Q: What does HISS give for tin-site hafnium in Sr$_{2}$SnO$_{4}$ (strontium orthostannate) (space group P4$_{2}$/ncm) (1 in 4)?
A: The calculated widest gap near the Fermi level is 5.741 eV and the calculated gap between filled and empty levels is 5.741 eV.
When undoped Sr2SnO4 (Cmce) is measured, the optical gap is 4.6 eV (roughly, at an unstated temperature, by optical absorption).

Task: estimate the DFT-r2SCAN result for selenium-site arsenic (next to 1 Rh and 2 Sb) in a sheet of RhSbSe$_{4}$ (1 in 24) (remark: doubtful).
Answer: net spin moment of the cell 0.500 μB and largest spin moment on one atom 0.069 μB